{"formula": "Nd4InSbS9", "sg": "P4_32_12, #96", "xc": "r²SCAN", "volume [Å³ per atom]": 24.4, "observed": "volume = 23.53 Å³/atom (293 K, diffraction)"}
{"formula": "B2 TmZn", "xc": "r2SCAN+D3", "isotropic shear modulus [GPa]": 43.2, "isotropic Young's modulus [GPa]": 109, "isotropic Poisson's ratio": 0.260, "elastic constant C11 [GPa]": 112, "elastic constant C12 [GPa]": 57.7, "elastic constant C13 [GPa]": 57.7, "observed": "shear modulus = 38.1 GPa (single crystal, 300 K, Hill average of measured single-crystal elastic constants), Young's modulus = 97 GPa (single crystal, 300 K, Hill average of measured single-crystal elastic constants), Poisson's ratio = 0.27 (single crystal, 300 K, Hill average of measured single-crystal elastic constants), C11 = 103.03 GPa (300 K), C12 = 55.23 GPa (300 K)"}
{"formula": "brucite Mg(OH)2", "xc": "GGA-PBE", "isotropic shear modulus [GPa]": 31.2, "isotropic Young's modulus [GPa]": 73.8, "isotropic Poisson's ratio": 0.184, "elastic constant C11 [GPa]": 148, "elastic constant C12 [GPa]": 42.3, "elastic constant C13 [GPa]": 7.0, "observed": "shear modulus = 35.8 GPa (Brillouin elastic constants), C11 = 156.7 GPa (brucite, trigonal, single crystal, 300 K, Brillouin scattering), C12 = 44.4 GPa (brucite (CdI2-type, trigonal), single crystal, 300 K, Brillouin spectroscopy), C13 = 12 GPa (brucite, trigonal, single crystal, 300 K, Brillouin scattering)"}
{"formula": "KV2O4(IO3)3", "sg": "Ima2, #46", "xc": "BLYP", "lattice constant a [Å]": 13.971, "lattice constant b [Å]": 11.174, "lattice constant c [Å]": 8.534, "observed": "a = 14.136, b = 10.201, c = 8.064 Å (293 K, diffraction, on the paper's own axes)"}
{"formula": "TlCl", "sg": "Pm-3m", "case": "on the r2SCAN+rVV10 structure", "xc": "evGW0", "calculated band gap [eV]": 3.80, "observed": "band gap = 3.2 eV (cubic)"}
{"formula": "delta-AlO(OH)", "sg": "Pmn2_1, #31", "xc": "vdW-DF-cx", "bulk modulus [GPa]": 172, "observed": "bulk modulus = 152 GPa (powder, static compression)"}
{"formula": "CsLaP4O12", "sg": "P21", "xc": "GGA-PBEsol", "formation energy [eV per atom]": -2.55}
{"formula": "inverse spinel CoFe2O4", "sg": "Imma, #74", "xc": "r²SCAN", "volume [Å³ per atom]": 10.3}